Simulation summary

Formula; Symmetry; Case; Method; Remark; Result; experiment
galena (PbS); Fm3̄m; (110) surface, slab thickness = 6.4 Å; revPBE; doubtful: it includes the strain energy of another functional's geometry; E_surf 0.48 J/m^2; -
MgZn2O3; R3; neutral O vacancy (site 4 of 4), 24-atom cell, from the pure elements; PBE; doubtful: it includes the strain energy of another functional's geometry; defect formation energy 3.47 eV; -
PbGeCSi; R3m; -; PBE; -; density of states within about 0.4 eV of the Fermi energy 0.099 states/eV per atom; -
ordered In₀.₅Ga₀.₅N; P4̄m2; -; PBE; -; calculated band gap Eg 0.37 eV; In0.5Ga0.5N (alloy, wurtzite, P63mc): band gap = 1.75 eV (film, 295 K, optical absorption)
Lu₄S₅O (100) surface; C2; slab thickness = 14.7 Å; PET-MAD-S 1.6 (machine-learned potential); -; E_surf 0.74 J/m^2; -
Hf3S2Se2Te2; C2; -; LDA; doubtful: the gap is so narrow that the bands may be crossed or inverted; calculated band gap Eg 0.12 eV; -
ZnO; P42/mnm; (100) surface, 5.5 Å film; HSE06@PBE; -; ionization energy 6.86 eV; ZnO (P63mc): ionisation energy = 7.82 eV (photoemission threshold)
alpha-PbO2-type SnO₂ (001) surface; -; slab thickness = 7.9 Å; rigid-ion Morse (force field); -; E_surf 2.01 J/m^2; -